Simulation summary

| crystal | symmetry | system | observed | method | result |
|---|---|---|---|---|---|
| PtCuAsS2 | Cmc21 | - | - | mTASK | near-Fermi-level density of states (DOS, window half-width ≈ 0.4 eV) 0.144 states/eV per atom |
| tetragonal Ca3Sr2Ba | P4/mmm | - | - | mBEEF | near-Fermi-level density of states (DOS, window half-width ≈ 0.4 eV) 1.379 states/eV per atom |
| tetragonal Pd4PtNiMg6 | I4/mmm | +1.6% axial strain along [001] at fixed cross-section | - | HSE06 | near-Fermi-level density of states (DOS, window half-width ≈ 0.4 eV) 0.239 states/eV per atom; strain energy per atom 1.734 meV atom⁻¹; applied uniaxial stress (σ > 0 for tension) 2.251 GPa |
| cubic CrN | - | - | ordered moment = 2.4 μB (for Cr, in the orthorhombic phase below the Néel point, by neutron diffraction) | WC | near-Fermi-level density of states (DOS, window half-width ≈ 0.4 eV) 0.914 states/eV per atom; near-EF spin polarization 62.81 %; maximum atom-resolved spin moment 2.316 μB |
| orthorhombic Au8Zr3Hf | Immm | - | - | rVV10 | near-Fermi-level density of states (DOS, window half-width ≈ 0.4 eV) 0.515 states/eV per atom |
| trigonal Rh9V2Ti | P-3m1 | - | - | MS-PBEl | near-Fermi-level density of states (DOS, window half-width ≈ 0.4 eV) 0.616 states/eV per atom; formation energy referenced to the Pm-3m phases of TiRh3 and VRh3 -8.835 meV atom⁻¹ |
| tetragonal CoNiZr4 | I422 | - | - | r2SCAN | near-Fermi-level density of states (DOS, window half-width ≈ 0.4 eV) 1.126 states/eV per atom; highest Γ-point phonon frequency of the simulation cell 203.4 1/cm |
| orthorhombic InZn2YMg | F222 | - | - | rMS-RPBEl | near-Fermi-level density of states (DOS, window half-width ≈ 0.4 eV) 0.461 states/eV per atom |